Calculated properties

Compound	Space group	Case	Method	Remark	Result	lab value
TiSiC2	R3m	neutral Ti interstitial, 28-atom cell	PBE	-	maximum atomic displacement in the host lattice 0.873 angstrom	-
SrPbHf2O6	I-42m	(100) surface, 11.4 Å film	PBEsol	-	average nearest-neighbor distance 2.115 angstrom; slab thickness between the outermost nuclei 10.55 angstrom; shortest interatomic contact 1.935 angstrom	-
half-Heusler ZrCoBi	-	(110) surface, 6.6 Å thick layer	r²SCAN	-	electron affinity 3.93 eV	-
trigonal In2Ga3AlSb6	P3m1	substitutional cadmium on the indium site (CdIn) (site 2 of 2), substitution level 1/6	r²SCAN	-	calculated energy of the lowest unoccupied state relative to the highest occupied state 0.000 eV	-
NaCl-type AgI	-	(110) surface, 8.5 Å thick layer	PBEsol	-	electron affinity 4.15 eV	-
Ni2Ge	Pnma	(100) surface, 7.7 Å film	PBE	-	vacuum work function 4.62 eV	-
tetragonal CsSn2Cl5	I4/mcm	-	r²SCAN	-	volume per atom 31.7 Å³ per atom	volume 30.91 Å³/atom (diffraction)
In2Ga2AlP5	Cm	-	AM05	-	calculated maximum bandgap in the neighbourhood of the Fermi energy 1.347 eV; calculated energy of the lowest unoccupied state relative to the highest occupied state 1.347 eV	-
MgZn2SeTe2	Cm	Cl substituting for Se (next to 1 Mg and 3 Zn), 25% Cl	r²SCAN	doubtful: the cells may differ in a second way, such as a distortion that only some of them made, so their differences needn't come from the stated change	average distance from the impurity site to the 4 nearest atoms 3.165 angstrom; change in cell volume per atom 3.515 %	-
trigonal Ga2AlP3	P3m1	neutral antisite phosphorus on the aluminum sublattice (PAl) (site 2 of 2), 36-site supercell	PBEsol	-	mean outward NN displacement Δr around the defect 0.020 angstrom; maximum atomic displacement in the host lattice 0.040 angstrom	-
LiDyS2	R-3m	(11-20) surface, 3.9 Å film	PBE	-	magnetic moment 1.25 μB per atom	-
tetragonal NaFeAs	P4/nmm	substitutional copper on the iron site (CuFe), doped with 12.5% copper	PBEsol	doubtful: the cells may be in different spin or electronic states, so their differences needn't come from the stated change	density of electronic states g(E) within roughly 0.4 eV on either side of the Fermi level 0.603 states/eV per atom; spin polarisation near the Fermi level -4.21 %; total magnetization of the cell 1.828 μB; maximum atom-resolved spin moment 1.606 μB	-
rhombohedral GeTe	-	(11-20) surface, 4.2 Å thick layer	PBE	-	ionization potential (IP) 4.60 eV	-
Zr4CN3	P4/mmm	neutral N vacancy (site 2 of 2), under +2.4% of biaxial strain in the (001) plane, 32-atom cell, from the pure elements	PET-OMat-S (machine-learned potential)	-	energy of formation 3.37 eV	-
monoclinic ScGaYAlN4	Pm	-	LDA	doubtful	reciprocal of the direction-averaged inverse hole effective mass 1.147 m₀	-
CoAlO3	R-3	(0001) surface, 12.9 Å film	PBEsol	-	electron affinity 5.10 eV	-